Simulation summary

DFT-PBEsol predicts that Pb2HgSe3 in P-3m1 has a N(E) within ~0.4 eV of E_F of 0.597 states/eV per atom.
DFT-PBEsol predicts that orthorhombic Hg6SeTe5 in Cmmm has a cell volume per atom of 26.5 Å³/atom.
PET-OMat-S (machine-learned potential) predicts that tetragonal Pb3Se2Te in I4/mmm has a cell volume per atom of 32.0 Å³/atom.
EAM (force field) gives trigonal Ag2Al3 in P-3m1 ([0001] axis strained uniaxially by -1.5%) an energy relative to the unstrained structure of 1.158 meV per atom and a uniaxial stress (+ tensile, − compressive) of -1.319 GPa.
DFT (r2SCAN) gives orthorhombic BaSrTiPbO6 in Pmm2 (+2.4% isotropic strain within the (001) plane) a unit cell dimension a of 5.877 Å, a b of 5.912 Å, a lattice parameter c of 4.167 Å, a density of 6.607 g/cm^3, a mean nearest-neighbour distance of 2.127 Å and a distance from barium to the closest atom in its first coordination shell of 2.877 Å.
WC gives hexagonal K2CdZnBi2 in P-6m2 (remark: doubtful) an elastic stiffness c44 of 10.11 GPa, a polycrystalline Poisson's ratio ν (Hill average) of 0.236, an isotropic aggregate V_P of 2.757 km/s, a S-wave velocity of the polycrystalline material of 1.620 km/s and a Debye temperature from elastic wave velocities of 164.6 K.
DFT-PBEsol gives trigonal ScYAl2O6 in P-3m1 (+1.6% isotropic strain within the (11-20) plane) a cell volume per atom of 11.2 Å³/atom.
DFT-PBEsol predicts that trigonal ScAl3N4 in P3m1 (at 4 GPa) has a static k value of 10.0. Experimentally, Al0.75Sc0.25N (wurtzite, P63mc) has a static permittivity of 12.5 (film, along c, impedance spectroscopy).
DFT (r2SCAN) gives tetragonal Sr2RuTaO6 in P4/mmm (-0.8% isotropic strain within the (001) plane) a magnetization M of 0.11 Bohr magnetons per atom.
DFT (r2SCAN) gives K2SeBr6 in Fm-3m (+0.5% uniaxial strain along [110]) (remark: doubtful) an electron effective mass m* of 0.36 m_e.
DFT-PBEsol predicts that tetragonal Ca2ScNbO6 in P4/mmm (same cell size and shape as Sr2ScNbO6) has a calculated E_gap of 1.42 eV.
DFT-PBE gives orthorhombic iron digermanide (FeGe2) in Fmmm a N(E) within ~0.4 eV of E_F of 0.444 states/eV per atom and a maximum spin magnetic moment on a single atom of 1.307 μ_B. As measured, FeGe2 (tetragonal Al2Cu type, I4/mcm) has an ordered moment of 1.2 μB (for Fe).
DFT-PBE gives Y2ScInN4 in I-4m2 (+3% biaxial strain in the (001) plane) (remark: doubtful) a harmonic average of the effective mass of holes over crystal directions of 0.344 m_e.
PET-OMat-S+D3(BJ) (machine-learned potential) gives TiO2 in P3221 (-0.75% biaxial strain in the (0001) plane) a cell volume per atom of 17.0 Å³/atom. Experimentally, unstrained TiO2 (P42/mnm) has a volume of 10.39 Å³/atom (300 K, diffraction).
PET-MAD-S 1.6 (machine-learned potential) gives Ca2Y2CP2 in P-6m2 a shear modulus (VRH average) of 23.01 GPa, an isotropic Young's modulus in the Voigt–Reuss–Hill (VRH) scheme of 61.52 GPa, an elastic stiffness c11 of 104.1 GPa, an elastic stiffness c12 of 69.23 GPa, an elastic stiffness c13 of 27.03 GPa and an elastic stiffness c33 of 113.4 GPa.
DFT-PBE predicts that cubic ScPt3 in Pm-3m (same cell size and shape as ScGa3) has a bulk modulus B_0 of 123 GPa.
DFT (r2SCAN) predicts that orthorhombic K3TaNb2O9 in Amm2 ((100) in-plane biaxial strain of +4.5%, no out-of-plane cell relaxation) has a calculated direct gap E_g,dir of 3.465 eV.
PET-MAD-S 1.6 (machine-learned potential) gives orthorhombic K2Hf2O5 in Pnna (-1.5% isotropic strain within the (001) plane) an energy relative to the unstrained structure of 4.733 meV per atom and a mean in-plane normal stress in the tension-positive convention of -3.399 GPa.
DFT-PBEsol gives monoclinic Ta4Ti2N3 in C2/m an avg. NN distance at the Ti site (3 neighbors) of 2.093 Å.
PBE+D3(BJ) gives orthorhombic PAsO4 in Pnma (-2.4% isotropic strain within the (001) plane) an energy relative to the unstrained structure of 4.693 meV per atom and a mean in-plane normal stress in the tension-positive convention of -2.550 GPa.
DFT-PBE gives orthorhombic Mn2Co2N in Cmmm a cell volume per atom of 10.4 Å³/atom.
DFT-PBE gives tetragonal NaMn2InTe4 in I-42m ([110] axis strained uniaxially by +1.5%) an electron effective mass m* of 0.94 m_e.
MACE-MPA-0 (machine-learned potential) gives rhombohedral La3ScO6 in R3 a bulk modulus B_0 of 95 GPa.
AM05 gives cubic aluminium nitride (AlN) in Fm-3m a S-wave velocity of the polycrystalline material of 7.457 km/s and a Debye temperature from elastic wave velocities of 1208 K. In the lab, AlN (P63mc) shows a transverse speed of sound of 6280 m/s (ceramic) and a Debye temperature of 1150 K (298 K).
DFT-PBEsol predicts that rutile MnF2 in P42/mnm has a cell volume per atom of 13.1 Å³/atom. As measured, MnF2 (P42/mnm) has a volume of 13.11 Å³/atom (diffraction).
DFT-PBE predicts that tetragonal HfMoS5 in I4mm (same cell size and shape as VMoS5) has a N(E) within ~0.2 eV of E_F of 0.479 states/eV per atom.
DFT-PBE predicts that GaAlNAs in P3m1 (+3% shear strain between [0001] and [1-100]) has a N(E) within ~0.2 eV of E_F of 0.144 states/eV per atom, an energy relative to the unstrained structure of 1.970 meV per atom and a τ of 1.219 GPa.
DFT-PBEsol predicts that cubic SnHfO3 (at 6 GPa) (remark: without LO-TO splitting) has a maximum zone-center phonon frequency (no LO-TO splitting) of 640 cm^-1.
PBE+D3(BJ) predicts that trigonal InGaN2 in P3m1 has a cell volume per atom of 13.8 Å³/atom.
SevenNet-l3i5 (machine-learned potential) gives CeBa2NbO6 in P4/mmm an enthalpy of formation of -2.92 eV per atom.
DFT (r2SCAN) gives M-yttrium orthotantalate in C2/c a cell volume per atom of 12.3 Å³/atom. Measurements on YTaO4 (P2/c) find a volume of 12.22 Å³/atom (diffraction).
DFT (r2SCAN) predicts that hexagonal Be3Mg in P-6m2 has a N(E) within ~0.2 eV of E_F of 0.130 states/eV per atom.